DFT results

* rubidium hafnium chloride (R-3): AM05 average high-frequency dielectric constant 2.894, n∞ (orientational average) 1.701, double refraction (ne − no) 0.000
* Fe8SbAs3 (I4mm): HSE density of states N(E) averaged over approximately EF ± 0.4 eV 0.340 states/eV per atom, spin polarisation near the Fermi level -27.51 %, largest single-site spin moment (m_max) 3.279 Bohr magnetons, formation energy referenced to the P4/nmm phases of Fe2As and Fe2Sb 27.10 meV atom⁻¹
* AgAlO2 (P3m1): r²SCAN+D3(BJ) cell volume per atom 10.6 Å3/atom; vs experiment: AgAlO2 (P63/mmc): volume 11.09 Å³/atom (diffraction)
* titanium molybdenum tin germanide (Ti3Mo3SnGe) (R3): PET-MAD-S 1.6 (machine-learned potential) cell volume per atom 16.0 Å3/atom
* intermetallic MnPtCoNi5 (P4/mmm): SevenNet-0 (machine-learned potential) bulk elastic modulus 207 GPa
* AuCu2Zn (P4/mmm): GGA-PBEsol ⟨ρλ⟩ (orientational average) 7.964 10⁻¹⁶ Ω m², product of resistivity and electron mean free path in the ab plane 7.819 10⁻¹⁶ Ω m², (ρλ)_c 8.272 10⁻¹⁶ Ω m², Poisson's ratio (Voigt–Reuss–Hill average) 0.369, longitudinal wave velocity of the polycrystalline aggregate 4.220 km/s, vt (polycrystal) 1.925 km/s
* MgCdCo2O4 (R3m): HISS (remark: not the ground state) net magnetic moment μ 0.75 μ_B/atom
* cesium gold chloride (Cs2AuCl) (Fm-3m): GGA-PBEsol (remark: without LO-TO splitting) highest optical phonon frequency at Γ 88 1/cm
* Mg3ZnS2Se2 (C2): HSE calculated band gap Eg 3.65 eV
* SrCuSi (P63/mmc): r²SCAN lowest zone-center optical phonon frequency (negative if imaginary) 83.97 1/cm
* tin aluminum fluoride (SnAlF5) (Immm): MACE-MPA-0 (machine-learned potential) cell volume per atom 15.6 Å3/atom
* Sr2Zn3CdO6 (C2), on the lattice of Ba2Zn3CdO6: GGA-PBEsol (remark: without LO-TO splitting) highest optical phonon frequency at Γ 578 1/cm
* thortveitite-type scandium pyrogermanate, (100) in-plane biaxial strain of -1.5%: DSH+SOC calculated lowest direct band-gap energy E_dir 8.007 eV
* CaMg3Se4 (Cm), -1.2% uniaxial strain along [010]: vdW-DF-cx cell volume per atom 28.7 Å3/atom
* RbKAu2C4 (P-4m2): HSEsol calculated band gap Eg 2.90 eV
* rubidium silver gold sulfide (RbAg2AuS2) (C2/m): HSE calculated lowest direct band-gap energy E_dir 2.980 eV